Computed values

Compound	Symmetry	Case	Functional	Result	measured
W3Te4	P63/m	+3% uniaxial strain along [1-100]	r²SCAN	lowest zone-center optical phonon frequency (negative if imaginary) 34.97 cm^-1	-
Cd2ZnS2Te	P3m1	-	r²SCAN	lowest zone-center optical phonon frequency (negative if imaginary) 31.61 cm^-1; mean κ_lat (T = 300 K) 3.109 W/m·K; basal-plane (⊥ c) lattice thermal conductivity at T = 300 K 3.061 W/m·K; lattice thermal conductivity parallel to c (300 K) 3.204 W/m·K; average lattice thermal conductivity of the isotopically pure crystal at 300 K 3.159 W/m·K	-
trigonal barium disilicide	P-3m1	-0.75% biaxial strain in the (10-10) plane	SOGGA	lowest zone-center optical phonon frequency (negative if imaginary) 151.1 cm^-1	-
Cr3Si	Pm-3n	-1.2% biaxial strain in the (110) plane	r²SCAN	lowest zone-center optical phonon frequency (negative if imaginary) 224.2 cm^-1	-
Ba2PbF6 (barium lead fluoride)	Immm	-	GGA-PBEsol	lowest zone-center optical phonon frequency (negative if imaginary) 39.70 cm^-1; direction-averaged optical dielectric constant 2.720; n_∞ (orientational average) 1.649	-
ReMoB2 (rhenium molybdenum boride)	Amm2	-	GGA-PBEsol	lowest zone-center optical phonon frequency (negative if imaginary) 153.9 cm^-1	-
GeZr2S3Se3	P3m1	-0.75% biaxial strain in the (10-10) plane	rVV10	lowest zone-center optical phonon frequency (negative if imaginary) 22.55 cm^-1	-
CaPd2AsP3	Imm2	+1.2% biaxial strain in the (001) plane	r²SCAN	lowest zone-center optical phonon frequency (negative if imaginary) 41.65 cm^-1	-
Gd3CsNa2S6 (gadolinium cesium sodium sulfide)	C2/m	-	r²SCAN	lowest zone-center optical phonon frequency (negative if imaginary) 62.33 cm^-1	-
HfRuI6 (hafnium ruthenium iodide)	P-31m	+0.75% biaxial strain in the (0001) plane	LDA	lowest zone-center optical phonon frequency (negative if imaginary) -54.77 cm^-1	-
B2 CoGa	Pm-3m	+1% uniaxial strain along [001]	GGA-PBEsol	lowest zone-center optical phonon frequency (negative if imaginary) 241.5 cm^-1	-
Cu3Au-type PtCu3	-	-	r²SCAN	lowest zone-center optical phonon frequency (negative if imaginary) 138.7 cm^-1	-
AlB3Sb2As2	Cm	-	GGA-PBEsol	lowest zone-center optical phonon frequency (negative if imaginary) 42.75 cm^-1	-
PdP2O6	Pmna	+3% uniaxial strain along [100]	r²SCAN	lowest zone-center optical phonon frequency (negative if imaginary) 54.59 cm^-1	-
KScHf2O6 (potassium scandium hafnium oxide)	Imm2	-	SevenNet-0 (machine-learned potential)	lowest zone-center optical phonon frequency (negative if imaginary) -66.68 cm^-1	-
CaNiC	P42/mmc	-	SevenNet-0 (machine-learned potential)	lowest zone-center optical phonon frequency (negative if imaginary) 96.17 cm^-1	-
W2MoSi6	Fmmm	-	GGA-PBEsol	lowest zone-center optical phonon frequency (negative if imaginary) 138.7 cm^-1; electron-phonon coupling constant λ 0.092; 300 K electron mean free path 40.72 nm	-
CdZn2STe2	I-4m2	+3% uniaxial strain along [001]	Stillinger-Weber (force field)	lowest zone-center optical phonon frequency (negative if imaginary) 69.66 cm^-1	-
ZrIn3 intermetallic	I4/mmm	-	LDA	lowest zone-center optical phonon frequency (negative if imaginary) 78.22 cm^-1	-
ZrSn2Te6 (zirconium tin telluride)	R-3	-	LDA	lowest zone-center optical phonon frequency (negative if imaginary) 45.10 cm^-1	-
Rb2BeO2 (rubidium beryllium oxide)	I4/mmm	-	BEEF-vdW	lowest zone-center optical phonon frequency (negative if imaginary) 60.09 cm^-1	-
chalcostibite copper antimony disulfide	-	+1% uniaxial strain along [001]	r²SCAN	lowest zone-center optical phonon frequency (negative if imaginary) 35.50 cm^-1; mean κ_lat (T = 300 K) 3.219 W/m·K; average lattice thermal conductivity of the isotopically pure crystal at 300 K 3.229 W/m·K	unstrained CuSbS2 (Pnma): thermal conductivity 1.5 W/(m K) (300 K)
Rb2MgH4	I4/mmm	on the lattice of Cs2MgH4	GGA-PBEsol	lowest zone-center optical phonon frequency (negative if imaginary) 69.84 cm^-1; direction-averaged optical dielectric constant 3.296; n_∞ (orientational average) 1.815; extraordinary minus ordinary refractive index -0.063	-
InMnGaF6 (indium manganese gallium fluoride)	P312	-1.5% biaxial strain in the (0001) plane	GGA-PBEsol	lowest zone-center optical phonon frequency (negative if imaginary) 54.90 cm^-1	-
HIrS2	P3m1	-	PET-OMat-S (machine-learned potential)	lowest zone-center optical phonon frequency (negative if imaginary) 293.9 cm^-1	-
Sr4ZnAl	P4/mmm	-	GGA-PBEsol	lowest zone-center optical phonon frequency (negative if imaginary) 38.64 cm^-1; phonon resistivity ρ_ph perpendicular to c at T = 300 K 34.84 μΩ-cm; c-axis electron-phonon resistivity at 300 K 38.84 μΩ-cm; electron-phonon coupling constant λ 0.281; 300 K electron mean free path 7.396 nm	-
Cs2KCuF6 double perovskite	-	-2.4% biaxial strain in the (111) plane	HSE	lowest zone-center optical phonon frequency (negative if imaginary) 62.33 cm^-1	-
Fe2CoNiPd4P4	I-42m	-	GGA-PBEsol	lowest zone-center optical phonon frequency (negative if imaginary) 66.51 cm^-1	-
dinickel boride	I4/mcm	+2.4% uniaxial strain along [001]	GGA-PBEsol	lowest zone-center optical phonon frequency (negative if imaginary) 140.4 cm^-1	-
stannite-type Cu2ZnGeTe4	-	-1.5% uniaxial strain along [100]	r²SCAN	lowest zone-center optical phonon frequency (negative if imaginary) 54.93 cm^-1	-
PbO2	Pnnm	at 4.5 GPa	r²SCAN	lowest zone-center optical phonon frequency (negative if imaginary) 84.48 cm^-1	-
RuRh2Pt intermetallic	I-4m2	+1% uniaxial strain along [001]	HSE	lowest zone-center optical phonon frequency (negative if imaginary) 143.1 cm^-1	-